orthorhombic ZnHgMg₂TeSe₃ in Pmm2, no. 25 | LDA | K0: 53 GPa
tetragonal AgCsC₂ in P4/mmm, no. 123 | B3LYP+SOC | K0: 22 GPa
alpha-cristobalite SiO2 in P43212 | PBEsol | K0: 14 GPa [observed: bulk modulus = 16.4 GPa (single crystal, Brillouin scattering)]
orthorhombic TiHf₃C₄ in Pmmm, no. 47 | PET-OMAD-S (machine-learned potential) | K0: 234 GPa
tetragonal YMgNO in P4/mmm, no. 123 | PET-OMAD-S (machine-learned potential) | K0: 154 GPa
cubic Sn₂Cu in Fm3̄m, no. 225 | r2SCAN | K0: 72 GPa
monoclinic MgCaAsN₃ in P2₁, no. 4 | PBEsol | K0: 122 GPa
tetragonal SnAl₆ZnN₈ in P4̄2m, no. 111 | PBEsol | K0: 186 GPa
tetragonal Ca₂SrNSb in P4/mmm, no. 123 | PBEsol | K0: 58 GPa
LuInS2 in P63/mmc | PBEsol | K0: 50 GPa
orthorhombic NiCoMn₂Y₂Ge₄ in C222, no. 21 | MACE-MPA-0 (machine-learned potential) | K0: 98 GPa
monoclinic CdAg₂SiSTe₃ in Cm, no. 8 | rev-vdW-DF2 | K0: 38 GPa